Simulation summary

Q: What does r²SCAN give for rock salt strontium monoxide?
A: The ν_VRH is 0.236, the polycrystalline longitudinal sound velocity is 5.902 km s⁻¹, the S-wave velocity of the polycrystalline material is 3.469 km s⁻¹ and the Debye temperature (elastic) is 442.9 K.
Experiment gives it a Poisson's ratio of 0.21 (cubic, polycrystal, 293 K), a longitudinal speed of sound of 5.77 km/s (rock salt, polycrystal), a transverse speed of sound of 3.43 km/s (rock salt, polycrystal) and a Debye temperature of 446 K (rock salt, calorimetric, from very high temperature heat capacity).

Q: What does PBEsol give for RbNbO3 (Pm-3m) (on the lattice of KNbO3)?
A: The ν_VRH is 0.244, the polycrystalline longitudinal sound velocity is 8.119 km s⁻¹, the S-wave velocity of the polycrystalline material is 4.721 km s⁻¹ and the Debye temperature (elastic) is 669.0 K.

Task: estimate the PBE result for CdS (cadmium monosulfide) (Fm-3m) (on the lattice of MnS).
Answer: ν_VRH 0.347, polycrystalline longitudinal sound velocity 5.753 km s⁻¹, S-wave velocity of the polycrystalline material 2.784 km s⁻¹ and Debye temperature (elastic) 358.9 K
When unstrained CdS (P63mc) is measured, the Poisson's ratio is 0.38 and the longitudinal speed of sound is 4.25 km/s (single crystal, low temperature, resonant Brillouin scattering). When unstrained CdS (hexagonal, point group 6mm, P63mc) is measured, the transverse speed of sound is 1800 m/s (single crystal, shear mode). When unstrained CdS (wurtzite, P63mc) is measured, the Debye temperature is 219 K (0 K).

Q: What does r²SCAN give for alpha-elemental tin (Fd-3m)?
A: The ν_VRH is 0.257, the Vickers hardness predicted by an empirical model is 3.822 GPa, the polycrystalline longitudinal sound velocity is 3.724 km s⁻¹, the S-wave velocity of the polycrystalline material is 2.131 km s⁻¹ and the Debye temperature (elastic) is 214.7 K.
As measured, it has a Debye temperature of 210 K (gray). As measured, Sn (I41/amd) has a Poisson's ratio of 0.33 (293 K, annealed) and a longitudinal speed of sound of 3320 m/s (298 K, rolled). As measured, Sn (bct, I41/amd) has a Vickers hardness of 5 kgf/mm² (annealed). As measured, Sn (β-Sn (white), I41/amd) has a transverse speed of sound of 1650 m/s (293 K).

Q: What does r²SCAN+rVV10 give for germanane (germanium monohydride) (P-3m1) (remark: doubtful: two programs disagree under rev-vdW-DF2)?
A: The ν_VRH is 0.190.

Q: What does PBE give for β-Pd₃Mg?
A: The ν_VRH is 0.362, the polycrystalline longitudinal sound velocity is 4.476 km s⁻¹, the S-wave velocity of the polycrystalline material is 2.079 km s⁻¹ and the Debye temperature (elastic) is 278.9 K.

Task: estimate the PBEsol result for Si (elemental silicon).
Answer: ν_VRH 0.230, Vickers hardness predicted by an empirical model 9.304 GPa, polycrystalline longitudinal sound velocity 8.701 km s⁻¹, S-wave velocity of the polycrystalline material 5.150 km s⁻¹ and Debye temperature (elastic) 624.9 K
Measurements on it find a Poisson's ratio of 0.27 (single crystal, in (100) plane), a Vickers hardness of 12 GPa, a longitudinal speed of sound of 8430 m/s, or 8.43 km/s, a transverse speed of sound of 5.5 km/s and a Debye temperature of 647 K (diamond, 0 K).

Task: estimate the PBEsol result for skutterudite cobalt triantimonide.
Answer: ν_VRH 0.231, polycrystalline longitudinal sound velocity 4.831 km s⁻¹, S-wave velocity of the polycrystalline material 2.857 km s⁻¹ and Debye temperature (elastic) 332.9 K
Experimentally, it has a Poisson's ratio of 0.23 (skutterudite, 298 K, 99% dense), a longitudinal speed of sound of 4.65 km/s (skutterudite, 298 K, 95% dense), a transverse speed of sound of 2.83 km/s (skutterudite, 298 K, 99% dense) and a Debye temperature of 307 K (skutterudite, 298 K, from elastic constants, 99.5% dense).

Task: estimate the PBE result for TiPdSi (F-43m).
Answer: ν_VRH 0.338, polycrystalline longitudinal sound velocity 6.172 km s⁻¹, S-wave velocity of the polycrystalline material 3.055 km s⁻¹ and Debye temperature (elastic) 397.1 K

Q: What does PBE give for rock salt scandium monoarsenide (Fm-3m)?
A: The ν_VRH is 0.241, the polycrystalline longitudinal sound velocity is 5.718 km s⁻¹, the S-wave velocity of the polycrystalline material is 3.340 km s⁻¹ and the Debye temperature (elastic) is 401.8 K.

Q: What does PBE give for Mo₃TlN (Pm-3m) (on the lattice of Ti3TlN)?
A: The ν_VRH is 0.278, the polycrystalline longitudinal sound velocity is 5.751 km s⁻¹, the S-wave velocity of the polycrystalline material is 3.191 km s⁻¹ and the Debye temperature (elastic) is 429.7 K.

Task: estimate the LDA result for Ge (germanium).
Answer: ν_VRH 0.198, Vickers hardness predicted by an empirical model 8.301 GPa, polycrystalline longitudinal sound velocity 5.144 km s⁻¹, S-wave velocity of the polycrystalline material 3.155 km s⁻¹ and Debye temperature (elastic) 370.9 K
In the lab, it shows a Poisson's ratio of 0.28, a Knoop hardness of 800 kgf/mm² (diamond, 298 K), a longitudinal speed of sound of 5400 m/s (low frequency), a transverse speed of sound of 3.2 km/s (cubic) and a Debye temperature of 366 K.

Q: What does PBE give for cubic barium metatitanate (Pm-3m)?
A: The ν_VRH is 0.230, the polycrystalline longitudinal sound velocity is 7.168 km s⁻¹, the S-wave velocity of the polycrystalline material is 4.244 km s⁻¹ and the Debye temperature (elastic) is 595.1 K.
Experimentally, BaTiO3 (P4mm) has a Poisson's ratio of 0.3 (ceramic, poled, 5.55 g/cm3), a longitudinal speed of sound of 5.65 km/s (293 K, sample density 5.5 g/cm3) and a transverse speed of sound of 3.16 km/s (ceramic, poled, 90° cut to poling axis).

Q: What does r²SCAN give for AlAs (aluminium arsenide)?
A: The ν_VRH is 0.253, the Vickers hardness predicted by an empirical model is 6.832 GPa, the polycrystalline longitudinal sound velocity is 6.081 km s⁻¹, the S-wave velocity of the polycrystalline material is 3.497 km s⁻¹ and the Debye temperature (elastic) is 407.4 K.
When it is measured, the Poisson's ratio is 0.3 (zincblende), the microindentation hardness is 5 GPa (sphalerite, 50 g load), the longitudinal speed of sound is 5.7 km/s (approximate, derived from GaAs/AlAs superlattice line frequencies with elastic model, along growth axis, Raman folded acoustic phonons) and the Debye temperature is 417 K (cubic, 300 K).

Task: estimate the vdW-DF2 result for AlN (Fm-3m).
Answer: ν_VRH 0.171, polycrystalline longitudinal sound velocity 11.11 km s⁻¹, S-wave velocity of the polycrystalline material 6.997 km s⁻¹ and Debye temperature (elastic) 1103 K
Experimentally, AlN (P63mc) has a Poisson's ratio of 0.25 (ceramic, 298 K). Experimentally, AlN (hexagonal, P63mc) has a Debye temperature of 950 K (from elastic constants, from polycrystalline elastic constants). Experimentally, AlN (wurtzite, P63mc) has a longitudinal speed of sound of 10.127 km/s and a transverse speed of sound of 6333 m/s, or 6.333 km/s.

Q: What does rSCAN give for CaO (burnt lime)?
A: The ν_VRH is 0.219, the polycrystalline longitudinal sound velocity is 8.219 km s⁻¹, the S-wave velocity of the polycrystalline material is 4.930 km s⁻¹ and the Debye temperature (elastic) is 677.2 K.
As measured, CaO (Fm-3m) has a Poisson's ratio of 0.21 (lime), a longitudinal speed of sound of 8.12 km/s (rock salt, polycrystal), a transverse speed of sound of 4.739 km/s (rock salt, 273 K, Hill average of single-crystal constants, ultrasonic pulse) and a Debye temperature of 674.4 K (rock salt, single crystal, 298 K, from elastic constants, Hill average from single-crystal constants).

Task: estimate the PBEsol result for half-Heusler ThPtSn.
Answer: ν_VRH 0.332, polycrystalline longitudinal sound velocity 3.909 km s⁻¹, S-wave velocity of the polycrystalline material 1.961 km s⁻¹ and Debye temperature (elastic) 222.6 K

Task: estimate the PBEsol result for rock salt scandium(III) nitride.
Answer: ν_VRH 0.189, polycrystalline longitudinal sound velocity 10.02 km s⁻¹, S-wave velocity of the polycrystalline material 6.203 km s⁻¹ and Debye temperature (elastic) 912.2 K
Experimentally, it has a Debye temperature of 721 K.

Task: estimate the PBE result for Rh (elemental rhodium) (remark: doubtful).
Answer: ν_VRH 0.252 and polycrystalline longitudinal sound velocity 6.190 km s⁻¹
Experimentally, it has a Poisson's ratio of 0.26 (fcc, 293 K) and a longitudinal speed of sound of 6194 m/s (fcc).

Q: What does PBEsol give for HfC (hafnium(IV) carbide) (Fm-3m) (on the lattice of TiC)?
A: The ν_VRH is 0.274, the polycrystalline longitudinal sound velocity is 7.662 km s⁻¹, the S-wave velocity of the polycrystalline material is 4.279 km s⁻¹ and the Debye temperature (elastic) is 660.4 K.
When unstrained HfC (NaCl type, Fm-3m) is measured, the Poisson's ratio is 0.166 (298 K, sample density 11.94 g/cm3, not fully dense) and the Debye temperature is 549 K (calorimetric).

Task: estimate the PBEsol result for Ir3Pt (Pm-3m).
Answer: ν_VRH 0.275, polycrystalline longitudinal sound velocity 5.244 km s⁻¹, S-wave velocity of the polycrystalline material 2.924 km s⁻¹ and Debye temperature (elastic) 399.4 K

Task: estimate the PBE result for TiGe (F-43m) (on the lattice of SnGe).
Answer: ν_VRH 0.393, polycrystalline longitudinal sound velocity 3.256 km s⁻¹, S-wave velocity of the polycrystalline material 1.369 km s⁻¹ and Debye temperature (elastic) 148.6 K

Q: What does PBEsol give for VFeP (F-43m)?
A: The ν_VRH is 0.283, the polycrystalline longitudinal sound velocity is 7.952 km s⁻¹, the S-wave velocity of the polycrystalline material is 4.372 km s⁻¹ and the Debye temperature (elastic) is 626.9 K.

Task: estimate the LDA result for Cs₂NaScF₆ (Fm-3m).
Answer: ν_VRH 0.281, polycrystalline longitudinal sound velocity 4.311 km s⁻¹, S-wave velocity of the polycrystalline material 2.378 km s⁻¹ and Debye temperature (elastic) 314.2 K